{"compound": "Hf2ZrS4Te2", "space_group": "P3m1", "system": "at 2 GPa", "method": "SCAN+rVV10", "N(E) within ~0.2 eV of EF [states/eV per atom]": 0.235}
{"compound": "In3SbSe2", "space_group": "I4/mmm", "method": "MACE-MPA-0 (machine-learned potential)", "remark": "without LO-TO splitting", "highest-frequency Γ mode without LO–TO splitting [cm-1]": 128}
{"compound": "La2Al3Sn", "space_group": "Pmm2", "method": "HSE06 hybrid DFT", "formation energy per atom [eV/atom]": -0.7}
{"compound": "RuNi3Si8", "space_group": "Pm-3m", "system": "(001) in-plane biaxial strain of +2.4%, no out-of-plane cell relaxation", "method": "r2SCAN meta-GGA", "average nearest-neighbour interatomic distance [Å]": 2.385, "minimum first-shell distance around Ru [Å]": 2.436, "longest Ru–neighbour distance in the first coordination sphere [Å]": 2.436}
{"compound": "ZnGeO3 ilmenite", "system": "(11-20)-plane biaxial strain: +3%", "method": "r2SCAN+D3(BJ)", "direction-averaged optical dielectric constant": 4.043, "mean long-wavelength refractive index": 2.011}
{"compound": "CuSc2CrO6", "space_group": "C2/m", "method": "r2SCAN meta-GGA", "N(E) within ~0.4 eV of EF [states/eV per atom]": 0.161, "spin polarisation in the vicinity of the Fermi level [%]": 99.57, "maximum phonon frequency at Γ (simulation cell) [cm-1]": 683.4, "maximum site-projected spin moment [μB]": 1.824}
{"compound": "MgInSc2Ni", "space_group": "Cmcm", "method": "HSE06 hybrid DFT", "N(E) within ~0.4 eV of EF [states/eV per atom]": 0.336, "maximum phonon frequency at Γ (simulation cell) [cm-1]": 268.2}
{"compound": "Ba2NiN2", "space_group": "Fmmm", "method": "r2SCAN+rVV10", "maximum site-projected spin moment [μB]": 1.084}
{"compound": "Hf4N", "space_group": "Pm-3m", "method": "revTPSS", "calculated band gap [eV]": 0.0}
{"compound": "half-Heusler LuNiSb", "space_group": "F-43m", "system": "at 12 GPa", "method": "r2SCAN meta-GGA", "lattice parameter a [Å]": 6.035, "density [g cm⁻³]": 10.74, "average nearest-neighbour interatomic distance [Å]": 2.613, "minimum first-shell distance around Lu [Å]": 2.613, "longest Lu–neighbour distance in the first coordination sphere [Å]": 2.613, "relative change in volume ΔV/V0 [%]": -8.842, "experiment": "LuNiSb (F-43m) at ambient pressure: a = 6.226 Å (295 K, powder X-ray diffraction)"}
{"compound": "BaCaAs2", "space_group": "P-6m2", "method": "r2SCAN meta-GGA", "remark": "without LO-TO splitting", "highest-frequency Γ mode without LO–TO splitting [cm-1]": 229}
{"compound": "CaZrTiPt2", "space_group": "I-4m2", "method": "DFT (PBEsol)", "N(E) within ~0.2 eV of EF [states/eV per atom]": 0.575, "modulus of rigidity (Hill average) [GPa]": 37.76, "isotropic Young's modulus in the Voigt–Reuss–Hill (VRH) scheme [GPa]": 102.5, "stiffness matrix element C11 [GPa]": 179.1, "stiffness matrix element C12 [GPa]": 83.79, "stiffness matrix element C13 [GPa]": 96.82}
{"compound": "Cu3P", "space_group": "P6322", "method": "HSE06 hybrid DFT", "volume [Å³ per atom]": 14, "experiment": "Cu3P (P63cm): volume 12.48 Å³/atom (diffraction)"}
{"compound": "SnWPt2S4Se4", "space_group": "C2/m", "method": "r2SCAN+rVV10", "remark": "doubtful: the cell and its end members may not have kept one structure", "ΔE_mix vs. P-3m1 SnPtS2Se2 and P-3m1 WPtS2Se2 [meV atom⁻¹]": -9.212}
{"compound": "AgIn3As2Se2", "space_group": "P-4m2", "method": "SevenNet-l3i5 (machine-learned potential)", "lowest optical-branch frequency at the BZ center (negative for an imaginary mode) [cm-1]": 32.38}
{"compound": "V9Ti2Re", "space_group": "Cmmm", "method": "PET-OMat-S (machine-learned potential)", "volume [Å³ per atom]": 14}
{"compound": "Li2ZnThTe4", "space_group": "P2/m", "method": "DFT (PBEsol)", "remark": "doubtful", "direction-averaged optical dielectric constant": 11.34, "mean long-wavelength refractive index": 3.367}
{"compound": "BaLuPd2P2", "space_group": "P-3m1", "method": "revTPSS", "formation energy per atom [eV/atom]": -1.1}
{"compound": "defect zinc blende Si3P4", "system": "(110) in-plane biaxial strain of +1.5%, no out-of-plane cell relaxation", "method": "DFT (PBEsol)", "energy relative to the unstrained structure [meV atom⁻¹]": 4.715, "half-trace of the in-plane stress tensor (compression negative) [GPa]": 2.719}
{"compound": "CaZn2Al2Se6", "space_group": "P1", "method": "r2SCAN meta-GGA", "lowest optical-branch frequency at the BZ center (negative for an imaginary mode) [cm-1]": 55.25, "direction-averaged optical dielectric constant": 5.270, "mean long-wavelength refractive index": 2.296}
{"compound": "FeC2", "space_group": "Cmmm", "system": "lattice fixed to that of FeB2", "method": "r2SCAN meta-GGA", "net magnetization [μB/atom]": 0.7}
{"compound": "Co5Li", "space_group": "P4/mmm", "method": "PET-OMat-S (machine-learned potential)", "remark": "without LO-TO splitting", "highest-frequency Γ mode without LO–TO splitting [cm-1]": 388}
{"compound": "Ag2PtCu2Al3", "space_group": "Cmm2", "system": "lattice fixed to that of Ir2PtCu2Al3", "method": "DFT (PBEsol)", "electron-phonon mass enhancement parameter λ": 0.341, "conduction-electron mean free path at 300 K [nm]": 12.19}
{"compound": "NbSiC", "space_group": "P4/nmm", "method": "PET-MAD-S 1.6 (machine-learned potential)", "modulus of rigidity (Hill average) [GPa]": 62.17, "isotropic Young's modulus in the Voigt–Reuss–Hill (VRH) scheme [GPa]": 168.8, "stiffness matrix element C11 [GPa]": 314.7, "stiffness matrix element C12 [GPa]": 170.0, "stiffness matrix element C13 [GPa]": 112.3, "stiffness matrix element C33 [GPa]": 361.7}
{"compound": "Li2CdI4", "space_group": "P-42m", "system": "-1.2% biaxial strain in the (001) plane", "method": "mTASK", "calculated band gap [eV]": 4.4}
{"compound": "cadmoselite (CdSe)", "method": "HSE06 hybrid DFT", "calculated band gap [eV]": 1.6, "experiment": "band gap 1.7 eV (hexagonal)"}
{"compound": "rutile HfO2", "space_group": "P42/mnm", "method": "HSE06 hybrid DFT", "calculated minimum direct energy gap [eV]": 5.615, "experiment": "HfO2 (monoclinic, P21/c): smallest direct gap 5.61 eV (powder, 300 K, diffuse reflectance)"}
{"compound": "BaCO3", "space_group": "R3m", "system": "(0001) in-plane biaxial strain of +1%, no out-of-plane cell relaxation", "method": "HSEsol", "calculated minimum direct energy gap [eV]": 6.496, "energy relative to the unstrained structure [meV atom⁻¹]": 1.088, "half-trace of the in-plane stress tensor (compression negative) [GPa]": 1.651}
{"compound": "Y2Ga", "space_group": "I4/mcm", "method": "MACE-MPA-0 (machine-learned potential)", "modulus of rigidity (Hill average) [GPa]": 31.84, "isotropic Young's modulus in the Voigt–Reuss–Hill (VRH) scheme [GPa]": 79.42, "stiffness matrix element C11 [GPa]": 85.01, "stiffness matrix element C12 [GPa]": 40.78, "stiffness matrix element C13 [GPa]": 34.01, "stiffness matrix element C33 [GPa]": 83.83}
{"compound": "WCl3", "space_group": "R-3c", "method": "DFT (PBEsol)", "remark": "doubtful: a missing or small moment may come from starting with too little spin, or none", "lowest optical-branch frequency at the BZ center (negative for an imaginary mode) [cm-1]": 101.9}
{"compound": "Hf3SSe3Te2", "space_group": "P3m1", "method": "DFT-LDA", "N(E) within ~0.2 eV of EF [states/eV per atom]": 0.230}
{"compound": "B3 BeTe", "method": "r2SCAN meta-GGA", "maximum phonon frequency at Γ (simulation cell) [cm-1]": 537.7}